Computed values

[r²SCAN] rhombohedral AgNi8In3 [R3m], +1% biaxial strain in the (10-10) plane: volume per atom = 13.4 Å^3/atom
[PET-MAD-S 1.6 (machine-learned potential)] tetragonal TaMo3Ru10Co2 [I4/mmm], at 7.5 GPa: volume per atom = 13.3 Å^3/atom
[HSE06] Ni3Si [Pm-3m], +2% biaxial strain in the (110) plane: volume per atom = 10.6 Å^3/atom
[SevenNet-l3i5 (machine-learned potential)] Li2AuSb [F-43m], -0.75% uniaxial strain along [110]: volume per atom = 18.1 Å^3/atom; vs measured: unstrained Li2AuSb (F-43m): volume = 16.71 Å³/atom (diffraction)
[PBEsol] orthorhombic Nb4Au [Fmmm], +2.4% uniaxial strain along [001]: volume per atom = 17.4 Å^3/atom
[PET-OMat-S (machine-learned potential)] tetragonal LaCoGe3 [I4mm], +1% biaxial strain in the (001) plane: volume per atom = 19.2 Å^3/atom; vs measured: unstrained LaCoGe3 (I4mm): volume = 18.67 Å³/atom (diffraction)
[r²SCAN+rVV10] triclinic C7H16F3NO3S [P-1], at 0.5 GPa: volume per atom = 8.9 Å^3/atom; vs measured: C7H16F3NO3S (P-1) at ambient pressure: volume = 10.01 Å³/atom (173 K, diffraction)
[PET-OMat-S (machine-learned potential)] cubic Mn2FeGa [F-43m]: volume per atom = 11.9 Å^3/atom
[rev-vdW-DF2] monoclinic ordered Zn0.5Hg0.5S [P21/m]: volume per atom = 23.6 Å^3/atom
[PBEsol] trigonal KMgBiI6 [P312], +0.5% biaxial strain in the (0001) plane: volume per atom = 43.1 Å^3/atom
[MACE-MPA-0 (machine-learned potential)] Na4SrCS [P-6m2] (remark: doubtful: it relaxed to a cell whose proportions differ from the given one's by over 8%): volume per atom = 24.6 Å^3/atom
[HSE03] monoclinic La2Ni4Sb2CN [C2/m], +1.5% uniaxial strain along [010]: volume per atom = 16.5 Å^3/atom